Simulation summary

Ca2LuBiO6 in R-3 was studied in r2SCAN+rVV10, where its atomic volume equals 14 Å3/atom.
Within r2SCAN+rVV10, LiCaSb in P4/nmm is found to have an atomic volume of 25 Å3/atom.
Tl2NiSiSe4 in I4/mcm was studied in r2SCAN+rVV10, where its atomic volume equals 25 Å3/atom.
CsCl-type LaHg in Pm-3m was studied in DFT (r2SCAN), where its atomic volume equals 30 Å3/atom. Experiment gives it a volume of 28.25 Å³/atom (diffraction).
Ca3YSbTe3 in Pm-3m was studied in hybrid DFT (HSE06), where its atomic volume equals 31 Å3/atom.
Within optB86b-vdW, RbPd2Se3 in R-3m is found to have an atomic volume of 26 Å3/atom.
Zr2WGe2 in P4/mbm was studied in DFT (r2SCAN), where its atomic volume equals 18 Å3/atom.
Within hybrid DFT (HSE06), Ba2Si in Fm-3m is found to have an atomic volume of 43 Å3/atom.
Within r2SCAN+rVV10, Cd2AsCl2 in C2/m is found to have an atomic volume of 26 Å3/atom. Experiment gives Cd2AsCl2 (P21/c) a volume of 25.63 Å³/atom (diffraction).
Within DFT (r2SCAN), La2MnCrO6 in C2/m is found to have an atomic volume of 12 Å3/atom.
KSeO2F in P21/m was studied in r2SCAN+rVV10, where its atomic volume equals 18 Å3/atom.
Within r2SCAN+U, MoF3 in R-3c is found to have an atomic volume of 14 Å3/atom. As measured, MoF3 (R-3c) has a volume of 14.10 Å³/atom (diffraction).